First-principles data

1. TiCrRu4Ir2 (Cmmm): PBEsol+SOC average DOS within approximately ±0.4 eV of the Fermi level 0.999 states/eV per atom
2. Ga7P4As2Sb (R3m): PET-OMat-S (machine-learned potential) lowest optical-branch frequency at the BZ center (negative for an imaginary mode) 33.90 1/cm, lattice thermal conductivity at 300 K, averaged over x, y and z 14.19 W/(m·K), lattice thermal conductivity perpendicular to the c axis at 300 K 16.59 W/(m·K), lattice thermal conductivity κL along c at 300 K 9.395 W/(m·K), mean κ_lat of the monoisotopic crystal at T = 300 K 14.50 W/(m·K)
3. Pd5In (P-62m): PBEsol lowest optical-branch frequency at the BZ center (negative for an imaginary mode) 85.98 1/cm, ab-plane electron-phonon resistivity at 300 K 9.277 uOhm cm, c-axis resistivity due to electron-phonon scattering at 300 K 14.25 uOhm cm, λ 0.211, mean free path le of conduction electrons at 300 K 14.67 nm
4. SrLaAg2Sn2 (P-3m1): r2SCAN+SOC average volume per atom 27.7 Å³ per atom
5. LaCo2Si (R-3m): rVV10 average volume per atom 17.7 Å³ per atom
6. PbZnCd2Se2Te2 (Cm): r2SCAN average volume per atom 31.2 Å³ per atom
7. ZrPt6Al (P4/mmm): rSCAN average DOS within approximately ±0.2 eV of the Fermi level 0.471 states/eV per atom
8. AlB2-type CaSi2 (P6/mmm): r2SCAN mass density 2.623 g/cc, avg. NN distance rNN 2.613 angstrom, lattice parameter along the a axis 4.038 angstrom, length of lattice vector c 4.315 angstrom, average distance from the Ca site to its 12 nearest neighbors 3.176 angstrom [experiment: CaSi2 (R-3m): density 2.5 g/cm³ (298 K)]
9. AlPS4 (I-4): PET-OMAD-S+D3(BJ) (machine-learned potential) average volume per atom 20.5 Å³ per atom [experiment: AlPS4 (P222): volume 23.99 Å³/atom (diffraction)]
10. SrCaTe2 (R-3m): PBEsol formation energy per atom -1.69 eV/atom
11. MgSc2Ru (P4/mmm), on the lattice of MgSc2Zr: MACE-MPA-0 (machine-learned potential) (remark: without LO-TO splitting) highest-frequency Γ mode without LO–TO splitting 231 1/cm
12. VPd2Pt (P4/mmm), -1.6% (100) biaxial strain: LDA calculated bandgap 0.00 eV
13. Mg2Zn2SSe3 (P3m1), ε_[11-20] = +1%, uniaxial: PBEsol static dielectric constant ε0 8.8
14. Hf4Se3S5 (P3m1): HSE06+D3(BJ) formation energy per atom -1.75 eV/atom
15. Ni3Sn-type LaAl3: HSE06 (remark: doubtful: it includes the strain energy of another functional's geometry) formation energy per atom -0.53 eV/atom [experiment: formation enthalpy -176 kJ/mol (powder, direct calorimetry)]
16. Sc3GaAlN5 (I4mm): PET-MAD-S 1.6 (machine-learned potential) (remark: without LO-TO splitting) highest-frequency Γ mode without LO–TO splitting 770 1/cm
17. SrNiBr6 (R-3m): PET-MAD-S 1.6 (machine-learned potential) (remark: without LO-TO splitting) highest-frequency Γ mode without LO–TO splitting 274 1/cm
18. HgPb3Se3Te (R3m): DD-RSH-CAM calculated Eg (direct) 1.499 eV
19. Ir2CuAl (P4mm): PET-MAD-S 1.6 (machine-learned potential) average volume per atom 13.3 Å³ per atom
20. V2PtS4Se2 (P3m1), keeping the Sn2PtS4Se2 lattice: LDA average DOS within approximately ±0.2 eV of the Fermi level 0.753 states/eV per atom, spin polarization near the Fermi level 85.73 %, highest spin moment of any atom 1.249 μB
21. RuRhAu2 (F222): HSE06 average volume per atom 15.3 Å³ per atom
22. Fr2AgGaF6 (Fm-3m), +0.75% (111) biaxial strain: PBEsol calculated bandgap 2.50 eV
23. Mn2CoAl (F-43m), +1% uniaxial strain along [001]: mBJ net spin moment 1.97 μB/atom [experiment: unstrained Mn2CoAl (inverse Heusler, F-43m): saturation moment per atom 0.5 μB]
24. BaPdInSn2 (I4mm): r2SCAN formation energy per atom -0.67 eV/atom
25. 1T-HfS2 (P-3m1), +2.4% uniaxial strain along [1-100]: rev-vdW-DF2 (remark: without LO-TO splitting) highest-frequency Γ mode without LO–TO splitting 323 1/cm [experiment: unstrained HfS2 (1T, P-3m1): highest zone-centre phonon 340.2 cm⁻¹ (300 K, Raman scattering)]
26. LuInSe2 (R3m), +0.5% biaxial strain in the (0001) plane: PBEsol average volume per atom 26.5 Å³ per atom
27. K2Ba2BiSb (P-4m2), -2.25% (100) biaxial strain: r2SCAN+D3(BJ)-ATM calculated bandgap 1.36 eV
28. Cd2MgCaSe4 (P2/m): PBEsol formation energy per atom -1.03 eV/atom
29. Cd3In2GaAs3S3 (Cm): HSE06 (remark: doubtful: it includes the strain energy of another functional's geometry) formation energy per atom -0.58 eV/atom
30. Re3SnGe2 (P6/mmm): SevenNet-l3i5 (machine-learned potential) (remark: without LO-TO splitting) highest-frequency Γ mode without LO–TO splitting 247 1/cm
31. Zn3ScAlS6 (R3m): HISS calculated Eg (direct) 2.168 eV
32. PtNi5 (P-6m2), +1.5% (0001) biaxial strain: PBEsol calculated bandgap 0.00 eV